Calculated properties

We ran DFT-r2SCAN on PtZnYGe2 (space group F222) and found that its volume is 18.0 Å^3/atom.
When Pt2RbKCs2C4 (space group Cm) is calculated with DFT-HSE06, the volume is 27.7 Å^3/atom.
When ZrO2 (space group P42/nmc) ((100) plane strained biaxially by +1%) is calculated with PET-MAD-S 1.6 (machine-learned potential), the volume is 11.4 Å^3/atom. In the lab, unstrained ZrO2 (P42/nmc) shows a volume of 11.13 Å³/atom (diffraction).
We ran vdW-DF2 on CuC4N2H4Cl2 (space group C2/m) (pressure: 6 GPa) and found that its volume is 10.4 Å^3/atom. Experiment gives CuC4N2H4Cl2 (C2/m) at ambient pressure a volume of 11.75 Å³/atom (295 K, diffraction).